{"compound": "Sb2SSe2", "space_group": "#160", "system": "arsenic substitutional on sulfur (As_{S}), sublattice concentration 1/7", "method": "rVV10", "substitutional energy [eV]": 1.09}
{"compound": "TiIrZn2", "space_group": "F-43m", "system": "(110) surface, 6.5 Å film", "method": "PBEsol+DMFT", "max. long-lived d moment (PM state) [Bohr magnetons]": 0.383, "maximum instantaneous local moment of a d shell [Bohr magnetons]": 1.690, "quasiparticle mass enhancement 1/Z": 1.216}
{"compound": "Ca4MgAg3", "space_group": "P4/mmm", "method": "MS-PBEl", "density of states within about 0.4 eV of the Fermi energy [states/eV per atom]": 0.709}
{"compound": "Al2Pt2Ba (101) surface", "space_group": "#139", "system": "t_film = 8.0 Å", "method": "PBEsol", "WF [eV]": 4.17}
{"compound": "Y2Si2O7", "space_group": "#96", "measured": "Y2Si2O7 (C2/m): shear modulus 65 GPa, Young's modulus 170 GPa", "method": "PBEsol", "harmonic average of the effective mass of holes over crystal directions [m0]": 3.514, "arithmetic mean of the Voigt and Reuss shear moduli [GPa]": 68.01, "Young's modulus E in the Hill approximation [GPa]": 178.0, "elastic stiffness coefficient c11 [GPa]": 283.7, "elastic stiffness coefficient c12 [GPa]": 100.2, "elastic stiffness coefficient c13 [GPa]": 79.88}
{"compound": "Fe6Co2N", "space_group": "I4/mmm", "system": "(101) surface, 4.1 Å film", "method": "HSE06", "density of states within about 0.2 eV of the Fermi energy [states/eV per atom]": 0.319, "near-E_F spin polarization [%]": -54.13, "maximum local spin moment [Bohr magnetons]": 3.196}
{"compound": "Ta2Si", "space_group": "I4/mcm", "system": "Ag substituting for Si, 1 in 8", "method": "r2SCAN", "lattice constant a [Å]": 6.212, "lattice parameter c [Å]": 5.056, "average distance from the dopant site to its 10 nearest neighbors [Å]": 2.673, "lattice volume change on a per-atom basis [%]": 1.575}
{"compound": "MnSr2Te2F2", "space_group": "#115", "system": "neutral vacancy on the strontium sublattice (V_{Sr}), 28-atom simulation cell", "method": "DSH", "remark": "doubtful: the moment doesn't fit the electron count, so bands are partly filled on this k-mesh", "theoretical width of the largest electronic gap close to E_F [eV]": 2.559, "theoretical highest occupied to lowest unoccupied eigenvalue gap [eV]": 0.000, "cell spin magnetic moment [Bohr magnetons]": 0.500, "maximum local spin moment [Bohr magnetons]": 4.609}
{"compound": "V2Pd3S8", "space_group": "#164", "system": "sheet, number of layers: 2", "method": "r2SCAN+D3(BJ)", "IP [eV]": 6.91}
{"compound": "ordered Ga2S2Te0.75Se0.25", "space_group": "#25", "method": "HSE06", "cell volume per atom [Å^3/atom]": 26.0}
{"compound": "hexagonal Gd2O3", "space_group": "P-3m1", "method": "PBEsol+SOC", "net spin moment [Bohr magnetons per atom]": 2.78}
{"compound": "Rb2HOCl (010) surface", "space_group": "#11", "system": "t_film = 8.8 Å", "method": "HSE06", "IP [eV]": 5.88}
{"compound": "ScY4La4 (001) surface", "space_group": "#139", "system": "t_film = 7.6 Å", "method": "r2SCAN+SOC", "WF [eV]": 2.81}
{"compound": "Mg3N2 (10-10) surface", "space_group": "#194", "system": "t_film = 9.0 Å", "measured": "bulk Mg3N2 (anti-bixbyite, Ia-3): band gap 2.8 eV", "method": "LDA", "theoretical smallest direct gap [eV]": 0.387}
{"compound": "InSb5Te9", "space_group": "P3m1", "system": "neutral Sb vacancy (site 4 of 5), 45-atom cell, from the pure elements", "method": "LDA", "defect formation enthalpy ΔH_f [eV]": 1.58}
{"compound": "Ti2InN", "space_group": "P63/mmc", "system": "Zr substituting for Ti, 1 in 16", "method": "r2SCAN+SOC", "density of states within about 0.4 eV of the Fermi energy [states/eV per atom]": 0.506}